DFT results

Compound & Space group & Method & Result & observed \\
\hline
Mo3W2Ru & P4/mmm & r2SCAN meta-GGA & density ρ 13.53 g/cm3; nearest-neighbor distance averaged over all atoms 2.705 angstrom; unit-cell parameter a 3.141 angstrom; unit-cell parameter c 9.410 angstrom; average distance from the Mo site to its 8 nearest neighbors 2.719 angstrom & - \\
ZnSc2O & R3m & r2SCAN meta-GGA & density ρ 4.617 g/cm3; nearest-neighbor distance averaged over all atoms 2.389 angstrom; unit-cell parameter a 3.180 angstrom; unit-cell parameter c 21.11 angstrom; average distance from the Zn site to its 12 nearest neighbors 3.044 angstrom & - \\
monoclinic As$_2$In$_3$PTe$_3$Zn$_3$ & Cm, #8 & HSE06 hybrid DFT & density ρ 5.404 g/cm3; nearest-neighbor distance averaged over all atoms 2.516 angstrom; unit-cell parameter a 7.453 angstrom; cell length b 12.91 angstrom; unit-cell parameter c 7.477 angstrom; ∠(a, c) of the conventional cell 109.4 ° & - \\
WTi4C5 & I4/m & r2SCAN meta-GGA & density ρ 7.153 g/cm3; nearest-neighbor distance averaged over all atoms 2.149 angstrom; unit-cell parameter a 6.844 angstrom; unit-cell parameter c 4.316 angstrom; average distance from the W site to its 6 nearest neighbors 2.162 angstrom & - \\
monoclinic Li$_2$SSnTe$_3$Zn & Cm, #8 & r2SCAN meta-GGA & density ρ 4.490 g/cm3; nearest-neighbor distance averaged over all atoms 2.504 angstrom; unit-cell parameter a 8.354 angstrom; cell length b 8.612 angstrom; unit-cell parameter c 7.541 angstrom; ∠(a, c) of the conventional cell 123.3 ° & - \\
fcc platinum & - & r2SCAN meta-GGA & density ρ 21.19 g/cm3; nearest-neighbor distance averaged over all atoms 2.786 angstrom; unit-cell parameter a 3.940 angstrom; average distance from Pt to its 12 nearest neighbors 2.786 angstrom & density = 21.5 g/cm³ (cubic, 298 K), a = 3.92 Å (fcc) \\
rhombohedral HgSe$_2$Sn & R3m, #160 & DFT (PBEsol) & density ρ 8.102 g/cm3; nearest-neighbor distance averaged over all atoms 2.874 angstrom; unit-cell parameter a 3.980 angstrom; unit-cell parameter c 21.39 angstrom; average distance from the Sn site to its 6 nearest neighbors 2.862 angstrom & - \\
VIr3 & Pm-3m & r2SCAN meta-GGA & density ρ 18.85 g/cm3; nearest-neighbor distance averaged over all atoms 2.694 angstrom; unit-cell parameter a 3.809 angstrom; average distance from the V site to its 12 nearest neighbors 2.694 angstrom & a = 3.81 Å (diffraction) \\
CaGeF6 & Fm-3m & HSE06 hybrid DFT & density ρ 2.825 g/cm3; nearest-neighbor distance averaged over all atoms 1.854 angstrom; unit-cell parameter a 8.108 angstrom; average distance from the Ge site to its 6 nearest neighbors 1.797 angstrom & a = 7.96 Å (ordered ReO3 type, high-temperature form, at or above 390 K) \\
monoclinic As$_4$GeHfSn$_2$ & Cm, #8 & HSE06 hybrid DFT & density ρ 5.603 g/cm3; nearest-neighbor distance averaged over all atoms 2.506 angstrom; unit-cell parameter a 11.42 angstrom; cell length b 7.314 angstrom; unit-cell parameter c 6.630 angstrom; ∠(a, c) of the conventional cell 122.5 ° & - \\
CaCdSi & P4/nmm & r2SCAN meta-GGA & density ρ 4.313 g/cm3; nearest-neighbor distance averaged over all atoms 2.894 angstrom; unit-cell parameter a 4.369 angstrom; unit-cell parameter c 7.286 angstrom; average distance from the Cd site to its 12 nearest neighbors 3.059 angstrom & - \\
orthorhombic InMo$_3$ & Cmmm, #65 & r2SCAN meta-GGA & density ρ 9.900 g/cm3; nearest-neighbor distance averaged over all atoms 2.707 angstrom; unit-cell parameter a 3.226 angstrom; cell length b 4.623 angstrom; unit-cell parameter c 9.058 angstrom; average distance from the Mo site to its 14 nearest neighbors 2.966 angstrom & - \\
orthorhombic C$_2$NRuW$_2$ & Amm2, #38 & r2SCAN meta-GGA & density ρ 13.81 g/cm3; nearest-neighbor distance averaged over all atoms 2.162 angstrom; unit-cell parameter a 2.813 angstrom; cell length b 8.619 angstrom; unit-cell parameter c 5.027 angstrom; average distance from the Ru site to its 6 nearest neighbors 2.231 angstrom & - \\
tetragonal BaClO$_2$Y & P4mm, #99 & r2SCAN meta-GGA & density ρ 4.227 g/cm3; nearest-neighbor distance averaged over all atoms 2.392 angstrom; unit-cell parameter a 4.240 angstrom; unit-cell parameter c 6.419 angstrom; average distance from the Y site to its 4 nearest neighbors 2.219 angstrom & - \\
YInGaAlP4 & Pm & r2SCAN meta-GGA & density ρ 3.643 g/cm3; nearest-neighbor distance averaged over all atoms 2.433 angstrom; unit-cell parameter a 5.728 angstrom; cell length b 4.040 angstrom; unit-cell parameter c 8.359 angstrom; ∠(a, c) of the conventional cell 90.03 ° & - \\
tetragonal Al$_4$Ti$_2$Y & I4/mmm, #139 & r2SCAN meta-GGA & density ρ 3.791 g/cm3; nearest-neighbor distance averaged over all atoms 2.732 angstrom; unit-cell parameter a 6.867 angstrom; unit-cell parameter c 5.435 angstrom; average distance from the Ti site to its 10 nearest neighbors 2.810 angstrom & - \\
tetragonal HfIn$_2$Sn & I$\bar{4}$m2, #119 & r2SCAN meta-GGA & density ρ 9.757 g/cm3; nearest-neighbor distance averaged over all atoms 3.064 angstrom; unit-cell parameter a 4.333 angstrom; unit-cell parameter c 9.551 angstrom; average distance from the Sn site to its 12 nearest neighbors 3.171 angstrom & - \\
rhombohedral CaLaNb$_2$O$_6$ & R32, #155 & r2SCAN meta-GGA & density ρ 5.967 g/cm3; nearest-neighbor distance averaged over all atoms 2.125 angstrom; unit-cell parameter a 5.728 angstrom; unit-cell parameter c 13.54 angstrom; average distance from the Nb site to its 6 nearest neighbors 2.048 angstrom & - \\
rhombohedral Hf$_2$W$_3$ & R$\bar{3}$m, #166 & r2SCAN meta-GGA & density ρ 17.10 g/cm3; nearest-neighbor distance averaged over all atoms 2.778 angstrom; unit-cell parameter a 4.651 angstrom; unit-cell parameter c 14.12 angstrom; average distance from the Hf site to its 8 nearest neighbors 2.853 angstrom & - \\
tetragonal CoPtSi$_2$Sr$_2$ & P$\bar{4}$m2, #115 & r2SCAN meta-GGA & density ρ 5.616 g/cm3; nearest-neighbor distance averaged over all atoms 2.632 angstrom; unit-cell parameter a 3.946 angstrom; unit-cell parameter c 9.217 angstrom; average distance from the Pt site to its 4 nearest neighbors 2.362 angstrom & - \\
rhombohedral N$_2$SrTi & R$\bar{3}$m, #166 & DFT (PBEsol) & density ρ 5.452 g/cm3; nearest-neighbor distance averaged over all atoms 2.235 angstrom; unit-cell parameter a 3.168 angstrom; unit-cell parameter c 17.19 angstrom; average distance from the Ti site to its 6 nearest neighbors 2.132 angstrom & - \\
L10 PdCu & P4/mmm & r2SCAN meta-GGA & density ρ 10.63 g/cm3; nearest-neighbor distance averaged over all atoms 2.584 angstrom; unit-cell parameter a 2.983 angstrom; unit-cell parameter c 2.985 angstrom; shortest distance between palladium and a neighbouring atom 2.584 angstrom & - \\
tetragonal BaMgSr$_2$ & P4/mmm, #123 & DFT (PBEsol) & density ρ 3.064 g/cm3; nearest-neighbor distance averaged over all atoms 3.727 angstrom; unit-cell parameter a 4.158 angstrom; unit-cell parameter c 10.56 angstrom; average distance from the Mg site to its 8 nearest neighbors 3.583 angstrom & - \\
tetragonal AsInS$_4$ & I$\bar{4}$, #82 & r2SCAN meta-GGA & density ρ 3.342 g/cm3; nearest-neighbor distance averaged over all atoms 2.228 angstrom; unit-cell parameter a 5.826 angstrom; unit-cell parameter c 9.310 angstrom; average distance from the In site to its 4 nearest neighbors 2.492 angstrom & - \\